Relaxed structures from a DFT study of Cl on Te's site in CdTe (F-43m)

They can include metastable forms and reference structures, such as a clean host or a free molecule. Learned potentials proposed many of the starting structures, and made any amorphous part.

A periodic cell (Cd64ClTe63, charge +1), relaxed in r2SCAN+rVV10:
128
Lattice="-13.0339 0 13.0339 0 13.0339 13.0339 -13.0339 13.0339 0" pbc="T T T"
Cd -6.521 6.516 0.004
Cd -6.528 3.267 3.267
Cd -0.08 3.34 3.332
Cd -9.77 6.508 3.265
Cd -9.744 13.002 3.287
Te -4.882 4.882 4.885
Te -8.149 8.148 4.884
Te -11.432 11.431 4.863
Te -14.646 14.629 4.87
Cd -6.521 0.005 6.514
Cd -9.769 3.265 6.508
Cd -3.256 3.258 6.514
Cd -13.029 6.517 6.513
Cd -6.517 6.52 6.518
Cd -16.294 9.777 6.517
Cd -9.777 9.789 6.506
Cd -3.26 9.776 6.518
Cd -13.027 13.041 6.554
Cd -9.773 16.291 6.554
Te -11.401 8.145 8.144
Te -4.888 8.141 8.146
Te -14.668 11.401 8.146
Te -8.149 11.406 8.144
Te -17.928 14.663 8.149
Te -14.66 17.917 8.141
Te -8.149 4.882 8.151
Te -11.402 14.664 8.161
Cd -6.527 3.259 9.785
Cd -16.295 6.522 9.772
Cd -9.777 6.513 9.783
Cd -3.26 6.519 9.775
Cd -19.551 9.777 9.774
Cd -13.03 9.782 9.774
Cd -6.514 9.776 9.774
Cd -16.292 13.041 9.778
Cd -9.771 13.029 9.786
Cd -13.043 16.301 9.786
Cd -6.52 16.289 9.778
Cd -9.78 19.551 9.779
Te -11.437 4.864 11.426
Te -14.669 8.15 11.398
Te -8.149 8.142 11.409
Te -17.923 11.4 11.401
Te -11.408 11.402 11.406
Te -4.885 11.406 11.409
Te -21.203 14.633 11.427
Te -14.662 14.657 11.407
Te -8.148 14.66 11.406
Te -17.927 17.916 11.409
Te -11.403 17.916 11.406
Te -14.662 21.181 11.408
Cd -9.729 3.308 12.984
Cd -6.525 6.512 13.037
Cd -13.03 6.563 13.029
Cd -16.294 9.782 13.037
Cd -9.771 9.787 13.028
Cd -3.246 9.791 13.038
Cd -19.517 13.041 13.038
Cd -13.031 13.038 13.037
Cd -6.528 13.029 13.029
Cd -0.012 13.019 13.016
Cd -16.283 16.3 13.027
Cd -9.779 16.29 13.037
Cd -3.296 16.287 13.029
Cd -13.041 19.543 13.028
Cd -9.78 22.777 13.036
Te -14.646 4.871 14.622
Te -21.204 11.427 14.635
Cl -24.435 14.628 14.645
Te -17.926 8.146 14.665
Te -11.405 8.156 14.663
Te -14.662 11.401 14.66
Te -8.148 11.401 14.666
Te -17.908 14.663 14.665
Te -11.404 14.658 14.664
Te -4.902 14.663 14.662
Te -21.204 17.895 14.694
Te -14.662 17.915 14.665
Te -8.148 17.916 14.661
Te -17.919 21.18 14.659
Te -11.404 21.165 14.664
Te -14.632 24.466 14.687
Cd -16.287 6.515 16.289
Cd -9.773 6.561 16.288
Cd -19.561 9.789 16.29
Cd -13.039 9.787 16.297
Cd -6.517 9.781 16.288
Cd -16.282 13.029 16.296
Cd -9.778 13.037 16.29
Cd -3.293 13.036 16.284
Cd -19.515 16.293 16.293
Cd -13.031 16.29 16.29
Cd -16.288 19.552 16.287
Cd -13.032 22.781 16.289
Te -14.659 8.141 17.918
Te -17.923 11.406 17.918
Te -11.402 11.401 17.92
Te -21.206 14.687 17.895
Te -14.661 14.659 17.921
Te -8.148 14.657 17.921
Te -24.401 17.901 17.901
Te -17.916 17.925 17.927
Te -11.406 17.915 17.921
Te -21.173 21.183 17.928
Te -14.665 21.177 17.925
Te -17.922 24.434 17.925
Cd -13.031 6.514 19.544
Cd -19.559 13.037 19.541
Cd -13.038 13.029 19.54
Cd -16.289 16.289 19.548
Cd -9.78 9.781 19.55
Cd -19.549 19.555 19.552
Te -14.659 11.405 21.182
Te -17.92 14.658 21.181
Te -11.406 14.661 21.168
Te -21.174 17.925 21.184
Te -14.668 17.925 21.176
Te -24.441 21.179 21.182
Te -17.923 21.18 21.179
Te -21.177 24.433 21.179
Cd -13.033 9.788 22.82
Cd -16.281 13.037 22.82
Cd -9.781 13.037 22.776
Cd -13.036 16.291 22.773
Te -17.925 17.925 24.433
Te -21.177 21.176 24.436
Te -14.634 14.685 24.465
Te -24.414 24.462 24.465

A periodic cell (Cd27ClTe26, charge +1), relaxed in HSE06:
54
Lattice="9.7754 0 -9.7754 0 9.7754 -9.7754 9.7754 9.7754 0" pbc="T T T"
Cl 11.575 11.204 -18.102
Te 14.656 14.624 -17.925
Te 17.958 17.928 -17.933
Te 11.408 8.15 -14.698
Te 14.66 11.395 -14.692
Te 17.927 14.653 -14.674
Te 14.69 17.9 -14.693
Te 8.125 11.355 -14.643
Te 11.467 14.685 -14.629
Cd 6.527 6.515 -13.044
Cd 9.822 9.775 -13.021
Cd 6.495 13.023 -13.014
Cd 13.051 12.994 -13.012
Cd 9.78 16.315 -13.012
Te 11.4 4.848 -11.402
Te 8.171 8.123 -11.432
Te 14.661 8.133 -11.407
Te 4.893 11.335 -11.414
Te 11.41 11.397 -11.391
Te 17.952 11.389 -11.4
Te 8.146 14.649 -11.414
Te 14.683 14.639 -11.425
Te 11.461 17.908 -11.411
Cd 9.816 6.539 -9.791
Cd 6.581 9.767 -9.786
Cd 13.038 9.767 -9.78
Cd 3.321 13.024 -9.842
Cd 9.77 13.04 -9.778
Cd 16.274 12.989 -9.792
Cd 13.04 16.235 -9.783
Cd 9.815 19.515 -9.819
Te 8.113 4.907 -8.21
Te 4.888 8.136 -8.209
Te 14.648 11.394 -8.153
Te 11.403 14.641 -8.15
Te 11.406 8.146 -8.148
Te 8.157 11.395 -8.149
Cd 13.052 6.538 -6.557
Cd 16.286 9.774 -6.565
Cd 3.26 3.265 -6.513
Cd 6.492 6.542 -6.532
Cd 3.313 9.73 -6.537
Cd 9.771 9.774 -6.515
Cd 6.539 13.031 -6.524
Cd 9.782 16.281 -6.527
Cd 9.487 3.567 -6.227
Te 4.896 4.875 -4.893
Te 8.149 8.126 -4.898
Te 11.403 11.392 -4.904
Cd 3.264 6.514 -3.266
Cd 6.524 9.758 -3.263
Cd 13.044 9.764 -3.323
Cd 9.777 13.028 -3.284
Cd 6.525 6.517 -0.008

A periodic cell (Cd27ClTe26, net moment 1 μB), relaxed in HSE06:
54
Lattice="9.7754 0 -9.7754 0 9.7754 -9.7754 9.7754 9.7754 0" pbc="T T T"
Cl 11.391 11.338 -17.931
Te 14.647 14.632 -17.93
Te 17.94 17.92 -17.914
Te 11.396 8.148 -14.685
Te 8.164 11.386 -14.678
Te 14.653 11.406 -14.69
Te 11.42 14.648 -14.684
Te 17.929 14.641 -14.675
Te 14.678 17.9 -14.68
Cd 9.783 9.778 -13.032
Cd 6.521 13.026 -13.039
Cd 13.034 13.033 -13.04
Cd 9.789 16.302 -13.034
Cd 16.307 16.286 -13.048
Te 11.407 4.858 -11.393
Te 8.161 8.123 -11.422
Te 14.664 8.138 -11.411
Te 4.889 11.375 -11.403
Te 11.411 11.396 -11.412
Te 17.943 11.404 -11.4
Te 14.681 14.64 -11.424
Te 8.15 14.659 -11.416
Te 11.442 17.921 -11.404
Cd 6.523 3.257 -9.773
Cd 9.791 6.521 -9.782
Cd 6.553 9.771 -9.796
Cd 13.039 9.777 -9.781
Cd 3.262 13 -9.784
Cd 9.776 13.037 -9.788
Cd 13.053 16.262 -9.789
Cd 9.782 19.523 -9.794
Te 8.168 4.871 -8.162
Te 11.412 8.139 -8.153
Te 4.885 8.151 -8.184
Te 8.156 11.395 -8.156
Te 14.667 11.393 -8.153
Te 11.413 14.643 -8.159
Cd 6.519 0.005 -6.521
Cd 3.271 3.261 -6.517
Cd 9.774 3.258 -6.515
Cd 6.516 6.524 -6.535
Cd 13.042 6.52 -6.53
Cd 3.269 9.756 -6.532
Cd 9.781 9.775 -6.524
Cd 6.527 13.034 -6.534
Cd 9.787 16.274 -6.526
Te 4.897 4.883 -4.893
Te 8.151 8.138 -4.897
Te 11.412 11.39 -4.899
Cd 0.017 3.257 -3.271
Cd 3.257 6.517 -3.266
Cd 6.521 9.775 -3.265
Cd 13.058 9.773 -3.289
Cd 6.522 6.518 -0.002

A periodic cell (Cd27ClTe26, charge -1), relaxed in HSE06:
54
Lattice="9.7754 0 -9.7754 0 9.7754 -9.7754 9.7754 9.7754 0" pbc="T T T"
Cd 16.305 16.298 -19.5
Cl 11.447 11.376 -19.119
Te 14.653 14.627 -17.901
Te 17.963 17.937 -17.896
Cd 12.571 10.238 -16.231
Cd 10.625 12.165 -16.121
Te 8.185 11.388 -14.69
Te 11.391 14.616 -14.716
Te 14.67 17.901 -14.65
Te 11.38 8.118 -14.616
Te 14.69 11.421 -14.632
Te 17.909 14.669 -14.625
Cd 9.773 3.252 -12.99
Cd 6.506 6.528 -12.966
Cd 9.685 9.706 -13.005
Cd 3.247 9.777 -13.018
Cd 13.104 13.139 -13.037
Te 4.974 11.38 -11.477
Te 11.407 11.402 -11.481
Te 11.416 17.817 -11.471
Te 11.353 4.968 -11.424
Te 14.676 8.122 -11.387
Te 17.827 11.441 -11.418
Te 8.136 14.663 -11.401
Te 8.107 8.109 -11.277
Te 14.687 14.685 -11.284
Cd 13.015 9.807 -9.818
Cd 9.806 13.018 -9.82
Cd 3.303 6.602 -9.671
Cd 6.438 9.75 -9.67
Cd 6.613 3.371 -9.619
Cd 9.679 6.433 -9.618
Te 11.41 8.151 -8.157
Te 8.162 11.407 -8.151
Te 14.658 11.396 -8.156
Te 11.4 14.646 -8.148
Te 4.712 8.323 -7.968
Te 8.328 4.712 -7.887
Cd 6.513 6.521 -6.652
Cd 6.506 0.027 -6.491
Cd 3.263 3.254 -6.511
Cd 0.027 6.496 -6.471
Cd 13.008 6.527 -6.494
Cd 9.781 9.775 -6.51
Cd 6.545 13.016 -6.477
Te 4.896 4.898 -4.921
Te 8.122 8.128 -4.922
Te 11.396 11.402 -4.867
Cd 6.573 3.272 -3.336
Cd 3.27 6.53 -3.279
Cd 9.757 6.465 -3.338
Cd 6.503 9.76 -3.281
Cd 3.408 3.408 -0.256
Cd 9.646 9.643 -0.244

A periodic cell (Cd27ClTe26, charge +1), relaxed in DD-RSH-CAM:
54
Lattice="9.7754 0 -9.7754 0 9.7754 -9.7754 9.7754 9.7754 0" pbc="T T T"
Cl 11.55 11.232 -18.076
Te 14.649 14.618 -17.931
Te 17.965 17.935 -17.938
Te 11.415 8.156 -14.707
Te 8.134 11.359 -14.654
Te 14.651 11.387 -14.7
Te 17.93 14.652 -14.675
Te 14.689 17.901 -14.693
Te 11.461 14.675 -14.64
Cd 9.82 9.773 -13.026
Cd 6.495 13.024 -13.015
Cd 13.052 12.994 -13.015
Cd 9.781 16.316 -13.011
Cd 16.304 16.29 -13.046
Te 11.408 4.84 -11.397
Te 8.174 8.124 -11.431
Te 14.664 8.13 -11.411
Te 4.886 11.343 -11.41
Te 11.408 11.396 -11.393
Te 17.961 11.384 -11.392
Te 14.685 14.637 -11.425
Te 8.144 14.651 -11.417
Te 11.455 17.914 -11.406
Cd 9.815 6.534 -9.791
Cd 0.05 9.753 -9.805
Cd 6.573 9.764 -9.789
Cd 13.04 9.767 -9.781
Cd 3.307 13.014 -9.828
Cd 9.771 13.041 -9.778
Cd 16.278 12.99 -9.793
Cd 13.042 16.24 -9.787
Cd 6.526 16.293 -9.779
Te 8.121 4.897 -8.204
Te 4.882 8.139 -8.201
Te 8.155 11.392 -8.151
Te 14.651 11.396 -8.151
Te 11.405 8.144 -8.149
Te 11.407 14.645 -8.15
Cd 13.051 6.535 -6.555
Cd 3.297 9.744 -6.551
Cd 16.287 9.773 -6.563
Cd 3.261 3.265 -6.512
Cd 6.491 6.54 -6.53
Cd 9.773 9.775 -6.514
Cd 6.537 13.029 -6.524
Cd 9.784 16.281 -6.527
Cd 9.514 3.539 -6.254
Te 4.895 4.878 -4.891
Te 8.147 8.124 -4.896
Te 11.407 11.393 -4.9
Cd 3.26 6.514 -3.267
Cd 6.524 9.763 -3.263
Cd 13.045 9.762 -3.317
Cd 9.778 13.026 -3.281

A periodic cell (Cd27ClTe26, net moment 1 μB), relaxed in DD-RSH-CAM:
54
Lattice="9.7754 0 -9.7754 0 9.7754 -9.7754 9.7754 9.7754 0" pbc="T T T"
Cl 11.392 11.325 -17.934
Te 14.646 14.63 -17.939
Te 17.946 17.926 -17.921
Cd 9.799 13.007 -16.317
Te 11.405 8.152 -14.691
Te 8.17 11.395 -14.685
Te 14.651 11.397 -14.693
Te 11.408 14.642 -14.689
Te 17.931 14.64 -14.676
Te 14.675 17.902 -14.68
Cd 9.783 9.779 -13.039
Cd 6.522 13.019 -13.041
Cd 13.033 13.032 -13.045
Cd 9.792 16.301 -13.035
Cd 16.307 16.286 -13.046
Te 11.418 4.855 -11.392
Te 8.163 8.126 -11.417
Te 14.668 8.135 -11.416
Te 4.883 11.389 -11.399
Te 11.409 11.396 -11.411
Te 17.947 11.398 -11.397
Te 14.678 14.64 -11.42
Te 8.146 14.661 -11.419
Te 11.431 17.927 -11.399
Cd 6.53 3.257 -9.771
Cd 9.792 6.512 -9.781
Cd 0.018 9.765 -9.78
Cd 6.542 9.773 -9.795
Cd 13.043 9.776 -9.783
Cd 3.238 12.98 -9.76
Cd 9.775 13.041 -9.791
Cd 6.524 16.294 -9.773
Cd 13.051 16.272 -9.786
Te 8.172 4.865 -8.151
Te 11.411 8.14 -8.155
Te 4.88 8.155 -8.172
Te 8.156 11.393 -8.159
Te 14.669 11.396 -8.152
Te 11.416 14.646 -8.157
Cd 6.525 0.007 -6.522
Cd 3.274 3.265 -6.514
Cd 6.516 6.521 -6.538
Cd 13.041 6.513 -6.532
Cd 3.253 9.773 -6.545
Cd 9.78 9.774 -6.521
Cd 6.522 13.033 -6.536
Cd 9.788 16.28 -6.526
Te 4.899 4.886 -4.891
Te 8.147 8.135 -4.895
Te 11.415 11.393 -4.898
Cd 3.281 0 -3.28
Cd 0.019 3.257 -3.265
Cd 3.252 6.516 -3.269
Cd 6.522 9.779 -3.265

A periodic cell (Cd27ClTe26, charge -1), relaxed in DD-RSH-CAM:
54
Lattice="9.7754 0 -9.7754 0 9.7754 -9.7754 9.7754 9.7754 0" pbc="T T T"
Cd 16.305 16.298 -19.495
Cl 11.448 11.374 -19.122
Te 14.651 14.626 -17.898
Te 17.966 17.94 -17.893
Cd 12.568 10.24 -16.248
Cd 10.614 12.175 -16.148
Te 8.187 11.397 -14.696
Te 11.382 14.614 -14.722
Te 14.67 17.902 -14.65
Te 11.388 8.121 -14.621
Te 14.687 11.414 -14.636
Te 17.909 14.67 -14.624
Cd 9.773 3.251 -12.987
Cd 6.506 6.528 -12.965
Cd 9.682 9.706 -13.009
Cd 3.247 9.777 -13.015
Cd 13.105 13.141 -13.041
Te 4.976 11.38 -11.475
Te 11.408 11.403 -11.488
Te 11.416 17.815 -11.469
Te 11.352 4.97 -11.42
Te 14.678 8.121 -11.384
Te 17.824 11.442 -11.413
Te 8.134 14.665 -11.399
Te 8.108 8.108 -11.273
Te 14.688 14.684 -11.28
Cd 13.014 9.807 -9.82
Cd 9.806 13.018 -9.823
Cd 3.305 6.604 -9.667
Cd 6.434 9.747 -9.666
Cd 6.619 3.374 -9.611
Cd 9.675 6.426 -9.611
Te 11.41 8.151 -8.16
Te 8.163 11.407 -8.153
Te 14.659 11.397 -8.159
Te 11.401 14.646 -8.15
Te 4.708 8.327 -7.955
Te 8.343 4.696 -7.867
Cd 6.516 6.516 -6.66
Cd 6.507 0.03 -6.491
Cd 3.264 3.255 -6.512
Cd 0.029 6.496 -6.471
Cd 13.006 6.526 -6.493
Cd 9.781 9.774 -6.51
Cd 6.544 13.014 -6.477
Te 4.899 4.901 -4.924
Te 8.119 8.125 -4.925
Te 11.396 11.402 -4.867
Cd 6.573 3.274 -3.337
Cd 3.272 6.529 -3.279
Cd 9.755 6.464 -3.339
Cd 6.504 9.759 -3.281
Cd 3.402 3.403 -0.249
Cd 9.651 9.648 -0.238
